First-principles data

Within EAM (force field), Pt2Ni3Cu5 (space group C2/m) is found to have a VRH shear modulus G of 65.48 GPa, a Hill-averaged Young's modulus of 175.0 GPa, a Poisson's ratio ν$_{H}$ in the Hill approximation of 0.336, a polycrystalline longitudinal sound velocity of 4.571 km/s, a polycrystalline transverse sound velocity of 2.271 km/s and an elastic-constant Debye temperature T$_{D}$ of 335.6 K.

Within MACE-MPA-0 (machine-learned potential), CaOsO2S (space group P4/mmm) (remark: doubtful: it relaxed to a cell whose proportions differ from the given one's by over 8%) is found to have a VRH shear modulus G of 49.92 GPa, a Hill-averaged Young's modulus of 134.5 GPa, an elastic constant C$_{11}$ of 267.9 GPa, an elastic constant C$_{12}$ of 140.9 GPa, an elastic constant C$_{13}$ of 69.34 GPa and an elastic constant C$_{33}$ of 243.1 GPa.

ScSbSeTe$_{2}$ (space group Cm, monoclinic) was studied in PET-MAD-S 1.6+D3(BJ) (machine-learned potential), where its VRH shear modulus G equals 15.28 GPa and its Hill-averaged Young's modulus equals 39.84 GPa.

Within PET-OMat-S (machine-learned potential), Fe$_{2}$CoCu (space group I4/mmm, tetragonal) is found to have a VRH shear modulus G of 58.42 GPa, a Hill-averaged Young's modulus of 155.9 GPa, a highest phonon frequency at q = 0 for the cell used in the calculation of 284.2 cm⁻¹, a configurational energy (Pmmm ordering taken as zero) of -7.393 meV per atom, a Poisson's ratio ν$_{H}$ in the Hill approximation of 0.335 and a polycrystalline longitudinal sound velocity of 5.279 km/s.

Within MACE-MPA-0 (machine-learned potential), LaFeAl$_{2}$O$_{6}$ (space group P4/mmm, tetragonal) is found to have a VRH shear modulus G of 37.78 GPa, a Hill-averaged Young's modulus of 105.9 GPa, an elastic constant C$_{11}$ of 252.2 GPa, an elastic constant C$_{12}$ of 145.8 GPa, an elastic constant C$_{13}$ of 136.3 GPa and an elastic constant C$_{33}$ of 281.1 GPa.

MgCd$_{3}$Te$_{4}$ (space group P3m1, trigonal) was studied in revPBE, where its VRH shear modulus G equals 10.48 GPa, its Hill-averaged Young's modulus equals 28.06 GPa, its elastic constant C$_{11}$ equals 45.85 GPa, its elastic constant C$_{12}$ equals 24.94 GPa and its elastic constant C$_{13}$ equals 17.66 GPa.

SnSi$_{3}$ (space group Cmcm, orthorhombic) was studied in LDA, where its VRH shear modulus G equals 52.34 GPa, its Hill-averaged Young's modulus equals 128.8 GPa, its Poisson's ratio ν$_{H}$ in the Hill approximation equals 0.231, its hardness (Vickers, empirical estimate) equals 7.904 GPa and its polycrystalline longitudinal sound velocity equals 6.323 km/s.

GaAl$_{6}$BSb$_{8}$ (space group P-42m, tetragonal) was studied in PET-OMAD-S (machine-learned potential), where its VRH shear modulus G equals 29.13 GPa, its Hill-averaged Young's modulus equals 74.20 GPa, its elastic constant C$_{11}$ equals 82.75 GPa, its elastic constant C$_{12}$ equals 40.77 GPa, its elastic constant C$_{13}$ equals 41.35 GPa and its elastic constant C$_{33}$ equals 79.64 GPa.

O3-KCrS$_{2}$ was studied in r²SCAN, where its VRH shear modulus G equals 39.29 GPa, its Hill-averaged Young's modulus equals 97.12 GPa, its elastic constant C$_{11}$ equals 125.2 GPa, its elastic constant C$_{12}$ equals 31.34 GPa, its elastic constant C$_{13}$ equals 33.01 GPa and its elastic constant C$_{33}$ equals 107.7 GPa.

Within MACE-MPA-0 (machine-learned potential), TiNbCu$_{4}$ (space group F-43m, cubic) is found to have a VRH shear modulus G of 56.56 GPa, a Hill-averaged Young's modulus of 150.2 GPa, an elastic constant C$_{11}$ of 218.2 GPa, an elastic constant C$_{12}$ of 109.1 GPa, an elastic constant C$_{44}$ of 57.93 GPa and a Poisson's ratio ν$_{H}$ in the Hill approximation of 0.328.

Cd$_{3}$Hg$_{3}$Zn$_{2}$Se$_{8}$ (space group Cmm2, orthorhombic) was studied in PBEsol, where its VRH shear modulus G equals 17.00 GPa, its Hill-averaged Young's modulus equals 46.31 GPa, its Poisson's ratio ν$_{H}$ in the Hill approximation equals 0.362, its polycrystalline longitudinal sound velocity equals 3.457 km/s, its polycrystalline transverse sound velocity equals 1.606 km/s and its elastic-constant Debye temperature T$_{D}$ equals 180.0 K.

Within PET-OMat-S (machine-learned potential), TaSi$_{2}$C$_{3}$ (space group I-4m2, tetragonal) is found to have a VRH shear modulus G of 75.50 GPa, a Hill-averaged Young's modulus of 200.8 GPa, an elastic constant C$_{11}$ of 367.6 GPa, an elastic constant C$_{12}$ of 63.58 GPa, an elastic constant C$_{13}$ of 143.1 GPa and an elastic constant C$_{33}$ of 335.7 GPa.

Within LDA, Hf$_{3}$N$_{4}$ (space group I-43d, cubic) is found to have a VRH shear modulus G of 16.64 GPa, a Hill-averaged Young's modulus of 47.88 GPa, an elastic constant C$_{11}$ of 133.4 GPa, an elastic constant C$_{12}$ of 129.0 GPa and an elastic constant C$_{44}$ of 45.39 GPa.

HfTiN$_{2}$ (space group C2/m, monoclinic) was studied in MACE-MPA-0 (machine-learned potential), where its VRH shear modulus G equals 132.4 GPa, its Hill-averaged Young's modulus equals 338.8 GPa, its Poisson's ratio ν$_{H}$ in the Hill approximation equals 0.279, its polycrystalline longitudinal sound velocity equals 6.634 km/s, its polycrystalline transverse sound velocity equals 3.672 km/s and its elastic-constant Debye temperature T$_{D}$ equals 551.9 K.

SbO$_{2}$ (space group Fm-3m, cubic) was studied in PET-MAD-S 1.6 (machine-learned potential), where its VRH shear modulus G equals 87.33 GPa, its Hill-averaged Young's modulus equals 228.4 GPa, its elastic constant C$_{11}$ equals 394.7 GPa, its elastic constant C$_{12}$ equals 99.77 GPa, its elastic constant C$_{44}$ equals 60.61 GPa and its Poisson's ratio ν$_{H}$ in the Hill approximation equals 0.308.

TlCu$_{3}$O$_{2}$ (space group R-3m, rhombohedral) was studied in SevenNet-l3i5 (machine-learned potential), where its VRH shear modulus G equals 7.83 GPa, its Hill-averaged Young's modulus equals 22.38 GPa, its elastic constant C$_{11}$ equals 65.58 GPa, its elastic constant C$_{12}$ equals 48.02 GPa, its elastic constant C$_{13}$ equals 43.04 GPa and its elastic constant C$_{33}$ equals 74.67 GPa.

Within PET-OMAD-S (machine-learned potential), Mg2SSe (space group R3m) is found to have a VRH shear modulus G of 14.60 GPa, a Hill-averaged Young's modulus of 39.90 GPa, an elastic constant C$_{11}$ of 73.50 GPa, an elastic constant C$_{12}$ of 39.45 GPa, an elastic constant C$_{13}$ of 35.48 GPa and an elastic constant C$_{33}$ of 80.39 GPa.

Within PET-OMAD-S (machine-learned potential), Sc$_{4}$YN$_{5}$ (space group R-3m, rhombohedral) is found to have a VRH shear modulus G of 154.5 GPa, a Hill-averaged Young's modulus of 366.1 GPa, an elastic constant C$_{11}$ of 396.6 GPa, an elastic constant C$_{12}$ of 93.61 GPa, an elastic constant C$_{13}$ of 88.66 GPa and an elastic constant C$_{33}$ of 406.8 GPa.

6H-ZnSe (space group P63mc) (started as P63mc) was studied in PBEsol, where its VRH shear modulus G equals 28.76 GPa, its Hill-averaged Young's modulus equals 75.24 GPa, its elastic constant C$_{11}$ equals 106.8 GPa, its elastic constant C$_{12}$ equals 49.93 GPa and its elastic constant C$_{13}$ equals 38.42 GPa. In experiments on ZnSe (F-43m), the shear modulus is 29 GPa (polycrystal, 298 K) and the Young's modulus is 70.3 GPa (polycrystal, CVD material).

Within PET-OMat-S (machine-learned potential), MnFe3Pt2Co2 (space group Pmmm) is found to have a VRH shear modulus G of 72.14 GPa, a Hill-averaged Young's modulus of 179.7 GPa, a Poisson's ratio ν$_{H}$ in the Hill approximation of 0.245, a polycrystalline longitudinal sound velocity of 4.266 km/s, a polycrystalline transverse sound velocity of 2.478 km/s and an elastic-constant Debye temperature T$_{D}$ of 349.0 K.

InCu7O4 (space group C2/m) was studied in MACE-MPA-0 (machine-learned potential), where its VRH shear modulus G equals 8.01 GPa, its Hill-averaged Young's modulus equals 23.10 GPa, its Poisson's ratio ν$_{H}$ in the Hill approximation equals 0.441, its polycrystalline longitudinal sound velocity equals 3.574 km/s, its polycrystalline transverse sound velocity equals 1.158 km/s and its elastic-constant Debye temperature T$_{D}$ equals 161.2 K.

Within PET-OMat-S (machine-learned potential), GaB$_{2}$AsSb$_{2}$ (space group Imm2, orthorhombic) is found to have a VRH shear modulus G of 58.17 GPa and a Hill-averaged Young's modulus of 141.2 GPa.

Cd$_{4}$S$_{2}$SeTe (space group R3m, rhombohedral) was studied in PET-OMAD-S (machine-learned potential), where its VRH shear modulus G equals 15.44 GPa, its Hill-averaged Young's modulus equals 42.07 GPa, its elastic constant C$_{11}$ equals 74.97 GPa, its elastic constant C$_{12}$ equals 39.93 GPa, its elastic constant C$_{13}$ equals 36.37 GPa and its elastic constant C$_{33}$ equals 83.04 GPa.

GaN was studied in PBE, where its VRH shear modulus G equals 98.40 GPa, its Hill-averaged Young's modulus equals 250.4 GPa, its elastic constant C$_{11}$ equals 327.3 GPa, its elastic constant C$_{12}$ equals 128.7 GPa, its elastic constant C$_{13}$ equals 96.29 GPa and its elastic constant C$_{33}$ equals 354.0 GPa. In experiments on GaN (P63mc), the shear modulus is 121 GPa (hexagonal, Voigt average of measured single-crystal stiffnesses), the Young's modulus is 294 GPa, the C11 is 390 GPa (wurtzite, single crystal, bulk), the C12 is 145 GPa (298 K), the C13 is 106 GPa (single crystal, 300 K) and the C33 is 398 GPa (single crystal, 300 K).